When mercury(II) molybdate (HgMoO₄) (I4₁/amd, No. 141) is calculated with r2SCAN+D4, the formation enthalpy is -1.5 eV per atom.
When GeSiAs₂O₇ (P1, No. 1) is calculated with r2SCAN+rVV10, the formation enthalpy is -1.9 eV per atom.
We ran r2SCAN+rVV10 on potassium diiodoargentate (KAgI₂) (I4/mcm, No. 140) and found that its formation enthalpy is -1.0 eV per atom.
As measured, PtMg (P213) has a formation enthalpy of -157 kJ/mol, or -0.816 eV per atom (give or take 0.022, at 298 K, by solution calorimetry). We ran r2SCAN on PtMg (P4/mmm, No. 123) and found that its formation enthalpy is -0.9 eV per atom.
We ran r2SCAN+rVV10 on NbAgCl₆ (C2, No. 5) and found that its formation enthalpy is -1.3 eV per atom.
When CsAsS₂ (C2/m, No. 12) is calculated with HSE06, the formation enthalpy is -0.7 eV per atom.
We ran r2SCAN on GaAlB₂O₆ (R-3, No. 148) and found that its formation enthalpy is -2.7 eV per atom.
We ran PBE on Ti4Mo3Zn (Im-3m) and found that its formation enthalpy is -0.1 eV per atom.
We ran PBEsol on AlLaGeH (P3m1, No. 156) and found that its formation enthalpy is -0.6 eV per atom.
We ran r2SCAN+rVV10 on Hf₃Cl₁₀ (P-1, No. 2) and found that its formation enthalpy is -2.1 eV per atom.
When Bi₂CuLa (P4/nmm, No. 129) is calculated with r2SCAN, the formation enthalpy is -0.6 eV per atom.
We ran rev-vdW-DF2 on Zr2S3Cl (P3m1) and found that its formation enthalpy is -1.7 eV per atom.
We ran r2SCAN on FeTc₂Ge (Fm-3m, No. 225) and found that its formation enthalpy is -0.1 eV per atom.
We ran r2SCAN+rVV10 on SnSrK₃ (Cmcm, No. 63) and found that its formation enthalpy is -0.3 eV per atom.
When ZrBeP2 (P3m1) is calculated with r2SCAN, the formation enthalpy is -0.8 eV per atom.
When In₂LuLa₅ (Pmmm, No. 47) is calculated with r2SCAN, the formation enthalpy is -0.4 eV per atom.
In experiments on CaSiO3 (C2/c), the formation enthalpy is -1628 kJ/mol, or -3.375 eV/atom (298 K, Kubaschewski's thermochemical tables). We ran r2SCAN on two-layer pseudowollastonite (calcium metasilicate) and found that its formation enthalpy is -3.3 eV per atom.
When palladium hydride (PdH) (P6₃/mmc, No. 194) is calculated with r2SCAN, the formation enthalpy is 0.0 eV per atom.
When beryllium azide (Be(N₃)₂) (P-4m2, No. 115) is calculated with r2SCAN+rVV10, the formation enthalpy is 0.2 eV per atom.
We ran r2SCAN on AlY₂Si₃ (Imm2, No. 44) and found that its formation enthalpy is -0.6 eV per atom.
We ran r2SCAN on Al₃Mg (Pm-3m, No. 221) and found that its formation enthalpy is 0.0 eV per atom.
When Cs₃SbBr₆ (Fm-3m, No. 225) is calculated with PBE, the formation enthalpy is -1.3 eV per atom.
We ran r2SCAN on GaLuC (Cmcm, No. 63) and found that its formation enthalpy is -0.5 eV per atom.
When aluminum orthovanadate (AlVO₄) (P4₂/mmc, No. 131) is calculated with r2SCAN, the formation enthalpy is -2.8 eV per atom.
When Hf2GeTe2 (P-3m1) is calculated with r2SCAN+rVV10, the formation enthalpy is -0.9 eV per atom.
When K3BP2 (Immm) is calculated with r2SCAN+rVV10, the formation enthalpy is -0.5 eV per atom.
When PtLaSi (P-6m2, No. 187) is calculated with r2SCAN+rVV10, the formation enthalpy is -1.2 eV per atom.
We ran r2SCAN on Al₂FeTi (P4/mmm, No. 123) and found that its formation enthalpy is -0.3 eV per atom.
When GaNaI₃Br (P2₁/c, No. 14) is calculated with r2SCAN+rVV10, the formation enthalpy is -1.0 eV per atom.
We ran r2SCAN on Cu₂PdNiSr₄ (Pm, No. 6) and found that its formation enthalpy is -0.2 eV per atom.
We ran PBEsol on Pd2CuIn (I4/mmm) and found that its formation enthalpy is -0.4 eV per atom.
When Lu₅Ca₂As₅ (I4/mmm, No. 139) is calculated with r2SCAN, the formation enthalpy is -1.4 eV per atom.